Simulation summary

Q: What does MACE-MPA-0 (machine-learned potential) give for CaSnO2S (P4/mmm, tetragonal) (remark: without LO-TO splitting)?
A: The highest Γ-point phonon frequency is 653 1/cm.

Task: estimate the MACE-MPA-0 (machine-learned potential) result for ScZnInC2 (P-4m2) (remark: without LO-TO splitting).
Answer: highest Γ-point phonon frequency 486 1/cm

When unstrained SrTiO3 (cubic perovskite, Pm-3m) is measured, the highest zone-centre phonon is 544 cm⁻¹ (single crystal, 300 K, infrared ellipsometry).
Task: estimate the r2SCAN result for SrTiO3 (P4mm, tetragonal) (+1.6% biaxial strain parallel to (001)) (remark: without LO-TO splitting).
Answer: highest Γ-point phonon frequency 536 1/cm

Task: estimate the PET-OMat-S (machine-learned potential) result for CsNaCl2 (Cmcm, orthorhombic) (remark: without LO-TO splitting).
Answer: highest Γ-point phonon frequency 199 1/cm

Task: estimate the PBE+rVV10L result for InAlAsSb (P3m1, trigonal) (+1.5% biaxial strain parallel to (10-10)) (remark: without LO-TO splitting).
Answer: highest Γ-point phonon frequency 325 1/cm

In the lab, Te (P3121) shows a highest zone-centre phonon of 140 cm⁻¹ (trigonal, 300 K, Raman scattering).
Task: estimate the PBE result for trigonal Te (remark: without LO-TO splitting).
Answer: highest Γ-point phonon frequency 130 1/cm

Task: estimate the r²SCAN+D3(BJ) result for In4Se3S (P3m1, trigonal) (remark: without LO-TO splitting).
Answer: highest Γ-point phonon frequency 269 1/cm

Experimentally, HfS2 (P-3m1) has a highest zone-centre phonon of 337.4 cm⁻¹ (1T, single crystal, 300 K, Raman scattering).
Task: estimate the CHGNet 0.3.0+D3(BJ) (machine-learned potential) result for 1T-HfS2 (P-3m1, trigonal) (remark: without LO-TO splitting).
Answer: highest Γ-point phonon frequency 303 1/cm

Q: What does MACE-MPA-0 (machine-learned potential) give for GeZr2NbO8 (P-4m2, tetragonal) (remark: without LO-TO splitting)?
A: The highest Γ-point phonon frequency is 658 1/cm.

When LiI (Fm-3m) is measured, the highest zone-centre phonon is 144 cm⁻¹ (film, far-infrared transmission).
Q: What does PBEsol give for rock salt LiI (-3% biaxial strain parallel to (001)) (remark: without LO-TO splitting)?
A: The highest Γ-point phonon frequency is 220 1/cm.

Task: estimate the LDA result for TlTe (I4/mcm, tetragonal) (remark: without LO-TO splitting).
Answer: highest Γ-point phonon frequency 144 1/cm

Q: What does PBEsol give for CdZnSeTe (P3m1, trigonal) (+2.4% [11-20] uniaxial strain) (remark: without LO-TO splitting)?
A: The highest Γ-point phonon frequency is 184 1/cm.

Q: What does PBE+D3 give for alpha-SnO (P4/nmm) (-2.25% biaxial strain in the (001) plane, other dimensions held) (remark: without LO-TO splitting)?
A: The highest Γ-point phonon frequency is 511 1/cm.

Q: What does PBEsol give for Li2CdPb (Fm-3m, cubic) (in the unit cell of Li2MgPb) (remark: without LO-TO splitting)?
A: The highest Γ-point phonon frequency is 291 1/cm.

Q: What does MACE-MPA-0 (machine-learned potential) give for Ba2ZrNbO6 (P4/mmm, tetragonal) (remark: without LO-TO splitting)?
A: The highest Γ-point phonon frequency is 586 1/cm.

Q: What does SevenNet-0+D3(BJ) (machine-learned potential) give for rhombohedral Ba2BiTaO6 (+1.6% equibiaxial strain in (0001), other strain components zero) (remark: without LO-TO splitting)?
A: The highest Γ-point phonon frequency is 726 1/cm.

Task: estimate the PET-OMAD-S (machine-learned potential) result for Li2AuGa (F-43m, cubic) (remark: without LO-TO splitting).
Answer: highest Γ-point phonon frequency 399 1/cm

Task: estimate the PBE result for a two-dimensional crystal of TaSe2 (remark: without LO-TO splitting).
Answer: highest Γ-point phonon frequency 253 1/cm

When unstrained LuF3 (Pnma) is measured, the highest zone-centre phonon is 528 cm⁻¹ (295 K, polarized Raman).
Q: What does SevenNet-0 (machine-learned potential) give for LuF3 (P-3m1, trigonal) (-3.6% [0001] uniaxial strain) (remark: without LO-TO splitting)?
A: The highest Γ-point phonon frequency is 520 1/cm.

Q: What does PET-OMAD-S (machine-learned potential) give for Al2NP (P3m1) (remark: without LO-TO splitting)?
A: The highest Γ-point phonon frequency is 658 1/cm.

Q: What does PET-OMat-S (machine-learned potential) give for MoMnAl (I4mm, tetragonal) (remark: without LO-TO splitting)?
A: The highest Γ-point phonon frequency is 362 1/cm.

Task: estimate the PBEsol result for SrMg (Pm-3m, cubic) (remark: without LO-TO splitting).
Answer: highest Γ-point phonon frequency 171 1/cm

Task: estimate the PET-OMat-S (machine-learned potential) result for CoNiAl2 (Pm, monoclinic) (remark: without LO-TO splitting).
Answer: highest Γ-point phonon frequency 482 1/cm

Measurements on ZnO (P63mc) find a highest zone-centre phonon of 552 cm⁻¹ (the silent B1 mode, at 10 K, by inelastic neutron scattering, on a single crystal).
Q: What does PBE give for wurtzite ZnO (P63mc, hexagonal) (at a pressure of 10 GPa) (remark: without LO-TO splitting)?
A: The highest Γ-point phonon frequency is 558 1/cm.

Task: estimate the PET-OMat-S (machine-learned potential) result for YGaAlN3 (P3m1, trigonal) (remark: without LO-TO splitting).
Answer: highest Γ-point phonon frequency 628 1/cm

Q: What does r²SCAN+rVV10 give for HfTiS4 (P-3m1, trigonal) (+1.2% [0001] uniaxial strain) (remark: without LO-TO splitting)?
A: The highest Γ-point phonon frequency is 367 1/cm.

Q: What does PBE+D3(BJ) give for alpha-PbO (P4/nmm) (-0.5% biaxial strain in the (001) plane) (remark: without LO-TO splitting)?
A: The highest Γ-point phonon frequency is 404 1/cm.

In experiments on unstrained KMgF3 (Pm-3m), the highest zone-centre phonon is 456.7 cm⁻¹ (single crystal, infrared reflectivity at room temperature).
Q: What does RPBE give for parascandolaite (KMgF3) (-0.5% biaxial strain parallel to (110)) (remark: without LO-TO splitting)?
A: The highest Γ-point phonon frequency is 392 1/cm.

Experimentally, HfO2 (monoclinic, P21/c) has a highest zone-centre phonon of 774 cm⁻¹ (highest Raman-active mode, Raman spectroscopy).
Task: estimate the optB86b-vdW result for rutile HfO2 (remark: without LO-TO splitting).
Answer: highest Γ-point phonon frequency 795 1/cm

Task: estimate the GFN1-xTB (tight binding) result for InAlPAs (P3m1) (-1.6% biaxial strain in the (0001) plane) (remark: without LO-TO splitting).
Answer: highest Γ-point phonon frequency 414 1/cm

Task: estimate the r2SCAN result for BaSnS2 (P21/c, monoclinic) (+2% [010] uniaxial strain) (remark: without LO-TO splitting).
Answer: highest Γ-point phonon frequency 288 1/cm

Q: What does PBEsol give for BaCaTi2O6 (Fm-3m, cubic) (+3% equibiaxial strain in (110), other strain components zero) (remark: without LO-TO splitting)?
A: The highest Γ-point phonon frequency is 739 1/cm.